Computed values

| crystal | symmetry | system | theory | remark | result | lab value |
|---|---|---|---|---|---|---|
| Ta2O5 | Cmmm | (010) surface, 19.7 Å film | SCAN | doubtful: it includes the strain energy of another functional's geometry | surface energy per unit area 0.81 J m-2 | - |
| tetragonal CdHg3Se4 | P-42m, #111 | Va_Cd⁰, under -0.5% of biaxial strain in the (001) plane, 32-atom cell | GGA-PBEsol | - | avg. 1NN radial relaxation around the defect (+ outward, − inward) -0.273 Å; max. displacement of host atoms 0.273 Å | - |
| trigonal SnSi2C3 | P3m1, #156 | Va_Sn⁰, 24-atom cell | GGA-PBE | doubtful: the moment doesn't fit the electron count, so bands are partly filled on this k-mesh | total magnetic moment per cell 1.124 μ_B; maximum atom-resolved spin moment 0.351 μ_B | - |
| L11 NiCu | - | (11-20)-oriented surface, 7.4 Å film | RPBE | doubtful | spin polarization P close to the Fermi level -53.69 %; maximum atom-resolved spin moment 0.557 μ_B | - |
| FeTeS | Pmn21 | - | PBEsol+U | - | effective mass of electrons 0.88 m₀ | - |
| monoclinic Mg4ZnO5 | C2/m, #12 | F_O (next to 4 Mg and 2 Zn), 10% F | GGA-PBEsol | - | calculated widest gap in the density of states around E_F 2.647 eV; calculated occupied-unoccupied gap 0.000 eV | - |
| Hg2SSe | P3m1 | Al substituting for Hg (next to 1 S and 3 Se), 1 in 16 | AM05 | doubtful: it includes the strain energy of another functional's geometry | substitution energy E_sub -0.96 eV | - |
| γ-InSe | R3m | sheet, 1 layer | vdW-DF-cx | - | ionization energy 6.01 eV | - |
| FeCoPd | I4mm | (100) surface, 5.6 Å film | AM05 | doubtful: it includes the strain energy of another functional's geometry | surface energy per unit area 2.13 J m-2 | - |
| rhombohedral GeCr2SiSe6 | R3, #146 | atomically thin sheet, 2 layers | LDA | - | maximum atom-resolved spin moment 2.821 μ_B | - |
| BN | P-6m2 | - | rev-vdW-DF2 | - | Voigt–Reuss–Hill shear modulus 96.24 GPa; Hill Young's modulus E_H 235.0 GPa; C11 889.1 GPa; C12 201.7 GPa; C13 -0.59 GPa; C33 36.76 GPa | BN (hexagonal, P63/mmc): Young's modulus 85.495 GPa (ceramic, 298 K, hot-pressed, parallel to pressing); BN (zincblende, F-43m): shear modulus 399 GPa (single crystal, Brillouin scattering) |
| monoclinic Hf4S3Se5 | Cm, #8 | atomically thin sheet, 1 layer | PBE+D3(BJ) | - | ionization energy 5.65 eV | - |
| triclinic Si2AsP3O14 | P1, #1 | - | GGA-PBEsol | - | effective mass of electrons 0.73 m₀ | - |
| T2-MgAl2C2 | P-3m1, #164 | (10-11)-oriented surface, 5.2 Å film | PBEsol+D3 | - | calculated lowest direct band-gap energy E_dir 1.581 eV | - |
| hexagonal HfZr | P-6m2, #187 | (11-20)-oriented surface, 7.9 Å film | AM05 | - | calculated E_g 0.00 eV | - |
| tetragonal NbRuAl2 | I-4m2, #119 | - | GGA-PBEsol | - | formation energy -0.35 eV per atom | - |
| trigonal CuGaSSe | P3m1, #156 | (11-20)-oriented surface, 3.9 Å film | GGA-PBEsol | - | electron affinity (EA) 3.69 eV | - |
| cubic MoCoSi | F-43m, #216 | (110)-oriented surface, 7.8 Å film | GGA-PBEsol | - | electron affinity (EA) 4.83 eV | - |
| HfTiO4 | P-421m | (100) surface, 7.1 Å film | GGA-PBEsol | - | surface energy per unit area 1.12 J m-2 | - |
| monoclinic InAlSe2 | Cm, #8 | Zn_Al (site 3 of 3), 16.7% Zn | r²SCANh | - | total magnetic moment per cell 1 μ_B; maximum atom-resolved spin moment 0.110 μ_B | - |
| InAl2Sb3 | P3m1 | (11-20) surface, 8.9 Å film | PBE+D3 | - | electron affinity (EA) 3.95 eV | - |
| wurtzite AlN | P63mc, #186 | (10-10)-oriented surface, 5.4 Å film | HSE06@PBE | - | calculated E_g 3.74 eV | bulk AlN (2H, P63mc): band gap 6.2 eV (300 K) |
| monoclinic Ga2Al2As3Sb | C2, #5 | P_As (site 1 of 2), 1 in 12 | GGA-PBEsol | - | substitution energy E_sub -0.19 eV | - |
| ScPb2TaO6 | Amm2 | Bi substituting for Pb, 1 in 6 | PET-OMAD-S (machine-learned potential) | - | substitution energy E_sub 0.87 eV | - |
| Cd3SSe2 | I-4m2 | (100) surface, 4.3 Å film | r²SCAN | - | electron affinity (EA) 3.70 eV | - |
| orthorhombic TiW2HfSi4 | Pmm2, #25 | Ti_W⁰ (site 1 of 2), 32-atom cell, from the pure elements | revPBE | doubtful: it includes the strain energy of another functional's geometry | formation energy E_f -0.84 eV | - |
| orthorhombic YAl2N3 | Cmc21, #36 | (110)-oriented surface, 5.0 Å film | HSE | - | ionization energy 4.06 eV | - |
| HgSO4 | - | Au_Hg in a sheet, 1 in 4 | GGA-PBE | - | lattice parameter along the a axis 5.381 Å; lattice parameter b 6.384 Å; out-of-plane distance between the outermost atoms 3.815 Å; average distance from the dopant site to its 4 nearest neighbors 2.326 Å; per-atom area change ΔA/A_0 1.945 % | - |
| rock-salt MgO | - | - | GGA-PBE | - | average volume per atom 9.6 Å^3/atom | volume 9.34 Å³/atom (296 K, diffraction) |
| monoclinic TiMoTe4 | C2/m, #12 | atomically thin sheet, 1 layer | rev-vdW-DF2 | - | formation energy -0.27 eV per atom | - |
| chalcopyrite CdSnP2 | I-42d | - | PET-MAD-S 1.6 (machine-learned potential) | - | average volume per atom 25.5 Å^3/atom | - |
| orthorhombic Fe2PtNi9 | Cmmm, #65 | - | LDA | doubtful: it includes the strain energy of another functional's geometry | formation energy -0.05 eV per atom | - |